Calculated properties

GGA-PBE gives ZrTaCSi in R3m a unit-cell parameter a of 3.224 angstrom, a unit-cell parameter c of 20.11 angstrom, a mass density of 8.592 g/cm³ and a mean NN distance of 2.356 angstrom. GGA-PBE gives monoclinic Ca-Mg-Fe-Ga compound CaMg2Fe2Ga in No. 11 a unit-cell parameter a of 6.578 angstrom, a b of 5.279 angstrom, a unit-cell parameter c of 6.685 angstrom and a conventional-cell β of 93.80 deg. GGA-PBEsol gives orthorhombic caesium peroxide in No. 71 a unit-cell parameter a of 4.289 angstrom, a b of 6.359 angstrom, a unit-cell parameter c of 7.446 angstrom, a mass density of 4.870 g/cm³, a mean NN distance of 2.205 angstrom and a shortest Cs–neighbor distance in the first coordination shell of 2.916 angstrom. In the lab, CsO (Immm) shows a = 4.322 Å (experimental cell quoted beside DFT, on the paper's own axes) and a density of 4.7 g/cm³ (orthorhombic). r²SCAN gives orthorhombic Ag-Cu-Sn compound Ag5CuSn2 in No. 25 (+1.5% [100] uniaxial strain) a unit-cell parameter a of 4.789 angstrom, a b of 5.857 angstrom, a unit-cell parameter c of 5.175 angstrom, a mass density of 9.613 g/cm³, a mean NN distance of 2.885 angstrom and a shortest Cu–neighbor distance in the first coordination shell of 2.899 angstrom. GGA-PBEsol predicts that tetragonal zirconium tungsten telluride ZrWTe8 in No. 89 (+1.2% equibiaxial strain in (001)) has a unit-cell parameter a of 6.540 angstrom, a unit-cell parameter c of 6.833 angstrom, a mass density of 7.363 g/cm³, a mean NN distance of 2.840 angstrom, a shortest W–neighbor distance in the first coordination shell of 2.828 angstrom and a longest center-to-vertex distance in the W coordination polyhedron of 2.828 angstrom. r²SCAN predicts that hexagonal Pd-Cu-In-Bi compound PdCu3InBi in No. 187 (under 8 GPa) has a unit-cell parameter a of 4.496 angstrom, a unit-cell parameter c of 5.459 angstrom, a mass density of 10.79 g/cm³, a mean NN distance of 2.578 angstrom, a shortest Bi–neighbor distance in the first coordination shell of 2.596 angstrom and a longest center-to-vertex distance in the Bi coordination polyhedron of 2.978 angstrom. PBE+D3(BJ) predicts that rhombohedral indium telluride In3Te4 in No. 166 has a unit-cell parameter a of 4.285 angstrom, a unit-cell parameter c of 39.91 angstrom, a mass density of 6.710 g/cm³, a mean NN distance of 2.950 angstrom, a shortest In–neighbor distance in the first coordination shell of 2.886 angstrom and a longest center-to-vertex distance in the In coordination polyhedron of 3.189 angstrom. Experimentally, it has a = 4.27, c = 40.9 Å (hR7). GGA-PBEsol gives hexagonal Li6CS in No. 187 (+1.5% equibiaxial strain in (0001)) (remark: doubtful) a unit-cell parameter a of 4.030 angstrom, a unit-cell parameter c of 7.161 angstrom, a mean NN distance of 2.181 angstrom, a shortest C–neighbor distance in the first coordination shell of 2.068 angstrom and a longest center-to-vertex distance in the C coordination polyhedron of 2.559 angstrom. r²SCAN gives BN in F-43m a unit-cell parameter a of 3.608 angstrom, a mass density of 3.510 g/cm³ and a mean NN distance of 1.562 angstrom. Experimentally, it has a = 3.61 Å (zincblende, 300 K) and a density of 3.45 g/cm³ (zincblende, experimental, not X-ray). GGA-PBE gives monoclinic magnesium cadmium zinc telluride MgCd2ZnTe4 in No. 8 (-2% equibiaxial strain in (001)) a unit-cell parameter a of 14.90 angstrom, a b of 4.489 angstrom, a unit-cell parameter c of 8.101 angstrom, a mass density of 5.116 g/cm³, a mean NN distance of 2.746 angstrom and a shortest Cd–neighbor distance in the first coordination shell of 2.829 angstrom. GGA-PBEsol predicts that monoclinic Nb-W-Mo compound Nb2WMo2 in No. 12 has a unit-cell parameter a of 13.14 angstrom, a b of 4.489 angstrom, a unit-cell parameter c of 2.768 angstrom, a mass density of 11.54 g/cm³, a mean NN distance of 2.719 angstrom and a conventional-cell β of 98.09 deg. GGA-PBE gives In2O3 in Pbcn a unit-cell parameter a of 8.086 angstrom, a b of 5.593 angstrom, a unit-cell parameter c of 5.685 angstrom, a mass density of 7.172 g/cm³, a mean NN distance of 2.171 angstrom and a shortest In–neighbor distance in the first coordination shell of 2.165 angstrom. Experiment gives it a = 7.929, b = 5.482, c = 5.59 Å (powder, on the paper's own axes). Experiment gives In2O3 (cubic bixbyite, Ia-3) a density of 7.17 g/cm³ (298 K). GGA-PBEsol predicts that GeSi3C4 in P3m1 (+1.5% uniaxial strain along [0001]) has a unit-cell parameter a of 3.110 angstrom, a unit-cell parameter c of 10.35 angstrom, a mass density of 3.925 g/cm³, a mean NN distance of 1.905 angstrom, a shortest C–neighbor distance in the first coordination shell of 1.894 angstrom and a longest center-to-vertex distance in the C coordination polyhedron of 2.014 angstrom. GGA-PBEsol predicts that fcc calcium metal has a unit-cell parameter a of 5.456 angstrom, a mass density of 1.639 g/cm³ and a mean NN distance of 3.858 angstrom. When Ca (Fm-3m) is measured, a = 5.56 Å (α, fcc, 298 K) and the density is 1550 kg/m³ (α fcc, 298 K). GGA-PBE predicts that orthorhombic barium nickel germanide BaNiGe in No. 62 has a unit-cell parameter a of 5.990 angstrom, a b of 4.225 angstrom and a unit-cell parameter c of 12.02 angstrom. Experimentally, it has a = 5.969, b = 4.195, c = 11.993 Å (293 K, diffraction, on the paper's own axes). GGA-PBEsol predicts that InAl3NAs3 in Cm has a unit-cell parameter a of 7.779 angstrom, a b of 7.719 angstrom, a unit-cell parameter c of 6.560 angstrom, a mass density of 4.489 g/cm³, a mean NN distance of 2.164 angstrom and a conventional-cell β of 125.3 deg. PBE+D3(BJ) gives hexagonal tungsten vanadium sulfide WVS4 in No. 187 (-3% equibiaxial strain in (0001)) a unit-cell parameter a of 3.052 angstrom, a unit-cell parameter c of 11.96 angstrom, a mass density of 6.244 g/cm³, a mean NN distance of 2.353 angstrom, a shortest V–neighbor distance in the first coordination shell of 2.318 angstrom and a longest center-to-vertex distance in the V coordination polyhedron of 2.318 angstrom. GGA-PBEsol predicts that Cs2LiInI6 in P4/mmm (at 0.5 GPa) has a unit-cell parameter a of 5.846 angstrom, a unit-cell parameter c of 11.63 angstrom, a mass density of 4.801 g/cm³, a mean NN distance of 3.079 angstrom, a shortest Li–neighbor distance in the first coordination shell of 2.923 angstrom and a longest center-to-vertex distance in the Li coordination polyhedron of 3.013 angstrom. GGA-PBE predicts that cubic double perovskite Ba2BiTaO6 has a unit-cell parameter a of 8.678 angstrom, a mass density of 7.729 g/cm³, a mean NN distance of 2.250 angstrom, a shortest O–neighbor distance in the first coordination shell of 2.003 angstrom and a longest center-to-vertex distance in the O coordination polyhedron of 2.003 angstrom. r²SCAN predicts that cubic tricesium antimonide has a unit-cell parameter a of 9.220 angstrom, a mass density of 4.411 g/cm³ and a mean NN distance of 3.992 angstrom. In experiments on it, a = 9.14 Å (cubic) and the density is 4.4 g/cm³ (cubic). GGA-PBEsol predicts that CaMgHfGe2 in Cmmm has a unit-cell parameter a of 9.786 angstrom, a b of 10.29 angstrom, a unit-cell parameter c of 4.033 angstrom, a mass density of 6.350 g/cm³, a mean NN distance of 2.711 angstrom and a shortest Ca–neighbor distance in the first coordination shell of 2.913 angstrom. GGA-PBEsol gives MnS in Cmc21 (-0.5% uniaxial strain along [001]) a unit-cell parameter a of 3.821 angstrom, a b of 6.436 angstrom, a unit-cell parameter c of 6.289 angstrom, a mass density of 3.736 g/cm³, a mean NN distance of 2.315 angstrom and a shortest Mn–neighbor distance in the first coordination shell of 2.315 angstrom. Experiment gives unstrained MnS (cubic) a density of 3.99 g/cm³ (298 K). GGA-PBEsol gives hexagonal molybdenum monophosphide in No. 187 a unit-cell parameter a of 3.209 angstrom, a unit-cell parameter c of 3.172 angstrom, a mass density of 7.450 g/cm³, a mean NN distance of 2.439 angstrom, a shortest P–neighbor distance in the first coordination shell of 2.439 angstrom and a longest center-to-vertex distance in the P coordination polyhedron of 2.439 angstrom. As measured, MoP (P-6m2) has a = 3.23, c = 3.2 Å (WC type) and a density of 7.34 g/cm³. PBE+U gives CrMnSb2O6 in R3 a unit-cell parameter a of 5.656 angstrom and a unit-cell parameter c of 14.31 angstrom. GGA-PBE gives tetragonal Pb3Sn2Se2Te3 in No. 107 (under 6 GPa) a unit-cell parameter a of 4.341 angstrom, a unit-cell parameter c of 30.70 angstrom, a mass density of 8.033 g/cm³, a mean NN distance of 2.998 angstrom, a longest center-to-vertex distance in the Pb coordination polyhedron of 3.254 angstrom and a relative volume variation of -11.40 %. DFT-LDA predicts that rhombohedral Mn-Co compound Mn3Co4 in No. 166 has a unit-cell parameter a of 2.393 angstrom, a unit-cell parameter c of 41.35 angstrom, a mass density of 9.731 g/cm³, a mean NN distance of 2.382 angstrom, a shortest Co–neighbor distance in the first coordination shell of 2.373 angstrom and a longest center-to-vertex distance in the Co coordination polyhedron of 2.440 angstrom. GGA-PBE predicts that PrMn3NiC in P6/mmm has a unit-cell parameter a of 5.216 angstrom and a unit-cell parameter c of 6.916 angstrom. GGA-PBE gives tetragonal Zr-Co-Pd-Cd compound Zr8CoPd2Cd in No. 123 a unit-cell parameter a of 3.260 angstrom and a unit-cell parameter c of 23.06 angstrom. GGA-PBEsol predicts that orthorhombic zirconium copper mercury germanide Zr4Cu4HgGe in No. 65 (-1% equibiaxial strain in (010)) has a unit-cell parameter a of 4.103 angstrom, a b of 13.23 angstrom, a unit-cell parameter c of 6.092 angstrom, a mass density of 8.963 g/cm³, a mean NN distance of 2.599 angstrom and a shortest Zr–neighbor distance in the first coordination shell of 2.736 angstrom. GGA-PBE gives trigonal zirconium indium sulfide Zr2InS3 in No. 164 (under 0.5 GPa) a unit-cell parameter a of 3.661 angstrom, a unit-cell parameter c of 11.20 angstrom, a mass density of 5.029 g/cm³ and a mean NN distance of 2.710 angstrom. GGA-PBEsol gives Sc3CoB2C2 in Imm2 (+1% biaxial strain in the (010) plane) a unit-cell parameter a of 3.513 angstrom, a b of 4.368 angstrom, a unit-cell parameter c of 12.25 angstrom, a mass density of 4.229 g/cm³, a mean NN distance of 1.919 angstrom and a shortest Co–neighbor distance in the first coordination shell of 2.055 angstrom. GGA-PBE gives HfZr3O8 in C222 a unit-cell parameter a of 5.697 angstrom, a b of 10.73 angstrom, a unit-cell parameter c of 5.697 angstrom, a mass density of 5.532 g/cm³ and a mean NN distance of 2.079 angstrom.